Computed values

TiCd3 in No. 194 / r²SCAN / average volume per atom 20.2 Å³ per atom
Rb16K16NaO8Cl15 in No. 3 / r²SCAN+rVV10 / average volume per atom 30.8 Å³ per atom
WBAs in No. 63 / r²SCAN / average volume per atom 14.0 Å³ per atom
HfZr2Ni2 in No. 12 / r²SCAN / average volume per atom 17.9 Å³ per atom
HfTi4Ni15 in P63/mmc / r²SCAN / average volume per atom 11.6 Å³ per atom
Sc2Zr3WN6 in No. 12 / r²SCAN / average volume per atom 11.4 Å³ per atom
Ba2CuInO3Te in No. 129 / HSE06 / average volume per atom 19.6 Å³ per atom
VCrC2 in No. 166 / r²SCAN / average volume per atom 8.9 Å³ per atom
MgZn2Te3 in No. 119 / r²SCAN+rVV10 / average volume per atom 29.8 Å³ per atom
KNa5Ba3O6 in P21/m / r²SCAN+rVV10 / average volume per atom 17.3 Å³ per atom
Ra24Ba4In24OSe19 in No. 8 / r²SCAN+rVV10 / average volume per atom 35.8 Å³ per atom
Bi4Nb10TcTeO36 in P1 / r²SCAN / average volume per atom 12.9 Å³ per atom
Ag7Au11In2 in No. 166 / r²SCAN / average volume per atom 17.8 Å³ per atom
Ta21Se4S3 in No. 25 / r²SCAN / average volume per atom 18.6 Å³ per atom
MoGa6Al7Sb6As7Cl in R3 / r²SCAN+rVV10 / average volume per atom 25.8 Å³ per atom
rock-salt YTe in No. 225 / r²SCAN+rVV10 / average volume per atom 28.9 Å³ per atom; vs observed: volume = 28.30 Å³/atom (diffraction)